Calculated properties

## KInP2S7 (space group C2), (010) in-plane biaxial strain of +3%
DFT-PBEsol results
computed E_g: 2.0 eV

## CsPbClI2 (space group Pmmm), P = 2 GPa
WC results
computed E_g: 1.9 eV

## ordered Mg0.5Cd0.5Se (space group P3m1)
DFT-HSE06 results
computed E_g: 2.3 eV

## ordered Hf0.5Zr0.5S2 (space group P2/m), [010]–[100] shear strain: +6.75%
DFT-PBE results
computed E_g: 0.7 eV

## MgSnN2 (space group R3m), cell parameters taken from MgGeN2
DFT-PBE results
computed E_g: 0.2 eV
lab value: unstrained MgSnN2 (alloy, Fm-3m): band gap 2.3 eV

## Sn5SiGe6 (space group P3m1), +3% biaxial strain in the (11-20) plane
DFT-PBE results
computed E_g: 0.0 eV

## Pt3Ni4 (space group Cm), magnetic ordering: ferromagnetic
DFT-r2SCAN results
computed E_g: 0.0 eV

## NaAuBr3 (space group C2/m), [001]–[010] shear strain: +1.12%
DFT-HSE06 results
computed E_g: 0.8 eV

## Hf7NbC4 (space group R3m)
DFT-r2SCAN results
computed E_g: 0.0 eV

## SiZrO4 (space group P-4m2), P = 3 GPa
DFT-PBEsol results
computed E_g: 2.1 eV
lab value: SiZrO4 (phase not stated) at ambient pressure: band gap 6.5 eV

## cubic PbTiO3 (space group Pm-3m)
PBE0 results
computed E_g: 3.5 eV

## ordered Mg0.5Zn0.5O (space group P-4m2), P = 8 GPa
DFT-PBE results
computed E_g: 2.2 eV
lab value: Mg0.5Zn0.5O (alloy, P63mc): band gap 4.5 eV (film)